DFT results

Task: estimate the DFT (PBE) result for rutile-type RhO₂.
Answer: near-Fermi-level density of states (DOS, window half-width ≈ 0.2 eV) 0.653 states/eV per atom

Q: What does GW (G0W0@PBE) give for cubic BaSnO₃ in Pm3̄m, No. 221?
A: The calculated VBM–CBM gap is 2.1 eV.
Experimentally, it has a band gap of 3.17 eV (cubic perovskite, single crystal, 5 K, optical absorption).

Task: estimate the PET-OMAD-S (machine-learned potential) result for wurtzite GaN in P6₃mc, No. 186 (-3% strain along [0001], no Poisson relaxation).
Answer: strain energy Es 12.13 meV atom⁻¹ and uniaxial stress (tension positive) -11.55 GPa

Task: estimate the DFT (PBEsol) result for CdAs₂ in I4₁22, No. 98.
Answer: cell volume per atom 25 Å3/atom

Q: What does HSE06@PBE give for Mg₂Si in Fm3̄m, No. 225?
A: The calculated VBM–CBM gap is 0.6 eV.
Experimentally, it has a band gap of 0.78 eV (0 K).

Task: estimate the revPBE+D3(BJ) result for AlB2-type LuB2 in P6/mmm (remark: doubtful).
Answer: elastic constant C13 78.56 GPa

Q: What does DFT (PBEsol) give for fluorite-type PtGa₂ (remark: without LO-TO splitting)?
A: The ω_max(Γ) is 170 cm⁻¹.

Q: What does DFT (PBE) give for zincblende InP (uniaxially strained by +1.2% along [111])?
A: The harmonic mean of the directional hole effective masses is 0.086 m_e, the strain energy Es is 1.188 meV atom⁻¹ and the uniaxial stress (tension positive) is 1.205 GPa.
Experiment gives unstrained InP (F-43m) a hole mass of 0.4 m_e (298 K).

Q: What does DFT (PBEsol) give for YGa₂ in P6/mmm, No. 191 (-1.5% (112̄0) biaxial strain)?
A: The lattice parameter along the a axis is 4.122 Å, the unit-cell edge length c is 3.985 Å, the theoretical density is 6.392 g/cm³, the average distance from each atom to its closest neighbor is 2.617 Å, the d_min(Ga–first shell) is 2.383 Å and the longest Ga–neighbour distance in the first coordination sphere is 2.400 Å.
As measured, unstrained YGa2 (P6/mmm) has a = 4.211, c = 4.112 Å (diffraction).

Task: estimate the DFT (r2SCAN) result for Ti₂CuAl in P4/mmm, No. 123.
Answer: near-Fermi-level density of states (DOS, window half-width ≈ 0.2 eV) 0.877 states/eV per atom, isotropic shear modulus μ (Hill approximation) 61.74 GPa, Hill-averaged Young's modulus 159.9 GPa, elastic constant C11 176.6 GPa, elastic constant C12 95.36 GPa and elastic constant C13 111.8 GPa

Task: estimate the DFT (PBEsol) result for pyrite-type NiAs2 in Pa-3.
Answer: cell volume per atom 16 Å3/atom
In experiments on it, the volume is 16.01 Å³/atom (diffraction).

Task: estimate the MS2 result for NiCu in P4/mmm (on the lattice of AuCu).
Answer: net spin moment 0.3 μ_B/atom

Q: What does DFT (PBEsol) give for CaRh₂Ge₂ in I4/mmm, No. 139 (keeping the CaRh₂Si₂ lattice)?
A: The calculated VBM–CBM gap is 0.0 eV.

Task: estimate the DFT (r2SCAN) result for AuAg₂Sn in P6̄m2, No. 187.
Answer: ΔHf 0.1 eV atom⁻¹

Q: What does DFT (PBEsol) give for NiAs-type PtSn?
A: The cell volume per atom is 20 Å3/atom.
In the lab, it shows a volume of 19.78 Å³/atom (diffraction).

Q: What does DFT (PBEsol) give for rock-salt YSe in Fm-3m (remark: doubtful)?
A: The electron-phonon coupling strength λ is 0.780.